DFT results

Crystal & Symmetry & Case & Theory & Result & experiment \\
\hline
scheelite-type yttrium arsenate & - & - & r²SCAN & elastic shear modulus 77 GPa; Young's modulus 198 GPa & - \\
orthorhombic Cs$_{6}$AuCd & Amm2 & (0 1 0) slab & r2SCAN+rVV10 & specific surface energy 0.11 J m⁻² & - \\
CaN$_{2}$Sn & No. 141 & - & r2SCAN+rVV10 & calculated E$_{g}$ 1.60 eV & CaN2Sn (R-3m): band gap 2.3 eV (UV-vis diffuse reflectance) \\
monoclinic bismuth dioxide & C2/c & - & HSE & calculated smallest valence-to-conduction band separation at the same k-point 2.39 eV & optical gap 2.0 eV (monoclinic, powder, UV-Vis diffuse reflectance) \\
orthorhombic K$_{6}$NaMg$_{7}$H$_{8}$F$_{13}$ & Pmm2 & - & r2SCAN, without spin-orbit coupling, averaged at 300 K, over all directions & avg. m$_{h}$* 1.30 m_0 & - \\
NaMgP7 & P213 & - & r2SCAN+rVV10 & ΔH$_{f}$ -0.27 eV/atom & - \\
monoclinic TlNi$_{3}$ScHf$_{3}$Te$_{8}$ & Cm & - & r2SCAN, from the elastic constants & v$_{L}$ (polycrystal) 2.52 km/s; v$_{t}$ (polycrystal) 1.45 km/s; Debye temperature θ$_{D}$ calculated from elastic constants 130 K & - \\
rhombohedral Ti$_{4}$Rh$_{3}$ & R-3 & - & r²SCAN & root-mean-square band velocity at E$_{F}$ 2.33 10⁵ m/s; ħω_p,a 2.61 eV; b-axis plasma energy ħω_p 2.61 eV; ω$_{p}$,c 3.36 eV & - \\